First-principles data

Q: What does MACE-MPA-0 (machine-learned potential) give for MoWC₂ in P-6m2 (constrained to the NbMoC₂ lattice)?
A: The incompressibility is 334 GPa.
Measurements on Mo0.5W0.5C (alloy, P-6m2) find a bulk modulus of 399.9 GPa (in situ high-pressure XRD).

Task: estimate the PET-OMat-S (machine-learned potential) result for Ni₂PdCuIn₈ in P422.
Answer: incompressibility 71 GPa

Q: What does r2SCAN meta-GGA give for ZrTiGe₂Se₂ in P4mm?
A: The incompressibility is 110 GPa.

Q: What does PET-OMat-S (machine-learned potential) give for TaSb in P2₁3?
A: The incompressibility is 138 GPa.